Q: What does GGA-PBEsol give for ordered PbHf0.5Zr0.5O3 [P4mm]?
A: The mean electron effective mass is 0.32 electron masses.

Q: What does GGA-PBEsol give for NbTa6C7 [R-3m] (at 9 gigapascals)?
A: The lattice constant a is 3.117 Å, the lattice constant c is 53.43 Å, the density is 13.99 g/cm³, the mean distance to the nearest neighbour is 2.201 Å, the shortest distance from Nb to its first shell of neighbours is 2.211 Å and the longest distance from Nb to its first shell of neighbours is 2.211 Å.

Task: estimate the LAK result for NaSbTe2 [R-3m].
Answer: volume 33.2 Å³ per atom

Q: What does PBE+SOC give for Ti2BiKO6 [Fm-3m] (at 8 gigapascals) (remark: doubtful)?
A: The hole mass (harmonic mean over directions) is 1.454 m_e.

Task: estimate the SevenNet-l3i5 (machine-learned potential) result for ordered Mg0.5Cd0.5Te [P-4m2] ([001] axis strained uniaxially by +1.2%).
Answer: volume 35.5 Å³ per atom

Q: What does GGA-PBEsol give for NbPb2LaO6 [Amm2]?
A: The computed band gap is 2.64 eV.

Task: estimate the RPBE+D3 result for ordered KCl0.75Br0.25 [R-3m] (biaxially strained by +3% in the (0001) plane).
Answer: mean electron effective mass 0.44 electron masses

Task: estimate the r²SCAN result for Zr6CN5 [P2/m] (+1.2% uniaxial strain along [100]).
Answer: volume 12.3 Å³ per atom

Q: What does GGA-PBE give for rock-salt aluminium arsenide [Fm-3m]?
A: The volume is 18.7 Å³ per atom.
In experiments on AlAs (F-43m), the volume is 22.67 Å³/atom (diffraction).

Task: estimate the GFN1-xTB (tight binding) result for 1T-titanium(IV) selenide (at 4.5 gigapascals) (remark: doubtful: it relaxed to a cell whose proportions differ from the given one's by over 8%; without LO-TO splitting).
Answer: highest zone-center phonon frequency 276 cm⁻¹

Q: What does GGA-PBEsol give for PdCo2B [Pnma]?
A: The volume is 10.1 Å³ per atom.

Q: What does MACE-MPA-0 (machine-learned potential) give for PbHgTe2 [P4/mmm] (on the lattice of CdHgTe2)?
A: The bulk modulus is 61 GPa.